DFT results

- Ca2Ga2Sn2O9 (Pbcn): r2SCAN meta-GGA volume 12.7 Å³ per atom
- tetragonal YPtSn2 (P4/nmm): r2SCAN meta-GGA interband ε2 (3 eV) 16, interband ε2 (5 eV) 9.2
- hexagonal LaZn2 (P-62m): r2SCAN meta-GGA interband ε2 (3 eV) 9.5, interband ε2 (5 eV) 6.6
- tetragonal La5CTe4 (I4): r2SCAN+rVV10 volume 31.4 Å³ per atom
- orthorhombic SrIn2Se2S2 (Cccm): r2SCAN+rVV10 nearest neighbours (In–S) 2.45 Å, nearest neighbours (In–Se) 2.60 Å, nearest neighbours (Sr–S) 3.16 Å
- SrVF4 (C2/c): r2SCAN+U volume 14.5 Å³ per atom
- BaCaPBr (R3m): r2SCAN+rVV10 quadrupole coupling size (Ca) 2.30 MHz, highest NQR line (Ca) 0.492 MHz, field gradient Vzz (P) 1.23 ×10²¹ V/m², field gradient's asymmetry (P) 0.00, field gradient Vzz (Br) -2.06 ×10²¹ V/m², field gradient's asymmetry (Br) 0.00
- monoclinic C8H18Cl2Cu2S2 (P2_1/c): r2SCAN+rVV10 volume 9.3 Å³ per atom; vs measured: volume 9.80 Å³/atom (217 K, diffraction)
- cubic ZrNi4Ga (F-43m): r2SCAN meta-GGA interband ε2 (3 eV) 18, interband ε2 (5 eV) 10
- Ni12GaB5 (Immm): r2SCAN meta-GGA field gradient Vzz (Ga) -3.95 ×10²¹ V/m², field gradient's asymmetry (Ga) 0.57, quadrupole coupling size (Ga) 16.3 MHz, highest NQR line (Ga) 8.60 MHz
- orthorhombic La2Mg4RhIr (Amm2): r2SCAN meta-GGA bulk modulus 62 GPa
- Sc8Si3AsTe4 (R-3m): r2SCAN meta-GGA electrons per atom (filled shells, As 4p) 4.1, band centre from the Fermi level (filled shells, As 4p) -3.08 eV, electrons per atom (filled shells, Te 5s) 1.7, band centre from the Fermi level (filled shells, Te 5s) -12.09 eV, electrons per atom (filled shells, Te 5p) 4.7, band centre from the Fermi level (filled shells, Te 5p) -3.70 eV
- Sc8Ni2Rh (C2/m): r2SCAN meta-GGA absorption of a small sphere in water (400 to 700 nm) 15 μm²/μm³, absorption of a small sphere in water (700 to 1350 nm) 5.6 μm²/μm³
- rhombohedral MgGeF6 (magnesium hexafluorogermanate) (R-3): r2SCAN shifted to the HSE06 gap onset of direct absorption at 1 per μm 9.09 eV, calculated onset above band gap 0.35 eV, onset of direct absorption at 10 per μm 9.39 eV, direct absorption at 589 nm 0.00 per μm, efficiency of an ideal solar cell 0.5 μm thick by direct absorption 0.0 %
- BaSrCaWO6 (P222): HSE06 hybrid DFT calculated least direct gap 4.35 eV, calculated band gap with spin-orbit coupling 4.33 eV, calculated least direct gap with spin-orbit coupling 4.33 eV
- tetragonal CoNi (I4_1/amd): r2SCAN meta-GGA resistivity times mean free path along worst axis 6.86 ×10⁻¹⁶ Ω m², spin polarisation of current 49 %